Calculated properties

HSE06 run on Sb3AsTe6 (space group P21/m, #11) finished: calculated bandgap = 0.3 eV
HSE06 run on GeSeCl2 (space group Pnna) finished: calculated bandgap = 3.5 eV
r2SCAN+rVV10 run on Pd2Bi3Te (space group P-3m1, #164) finished: calculated bandgap = 0.0 eV
HSE06 run on zinc-blende ZnPo finished: calculated bandgap = 0.4 eV
r2SCAN run on Mg27PoSe26 (space group Fm-3m, #225) finished: calculated bandgap = 2.1 eV
HSE06+D3 run on Cu2SiS3 (space group Cmc21) finished: calculated bandgap = 2.5 eV [experiment: Cu2SiS3 (Cc): band gap 2.56 eV (powder)]
HSE06 run on Ca2Pt3O8 (space group R-3m) finished: calculated bandgap = 2.9 eV
G0W0 with spin-orbit coupling run on pyrite-type MgSe2 (space group Pa-3, #205) finished: calculated bandgap = 3.2 eV
HSE06 run on CdInPSe (space group R3m, #160) finished: calculated bandgap = 1.3 eV
HSE06 run on NaHf2N3 (space group Cmcm, #63) finished: calculated bandgap = 1.6 eV
r2SCAN run on Li3Ni4Si2 (space group P-3m1) finished: calculated bandgap = 0.0 eV
HSE06 run on BaTa4O11 (space group P6322, #182) finished: calculated bandgap = 5.0 eV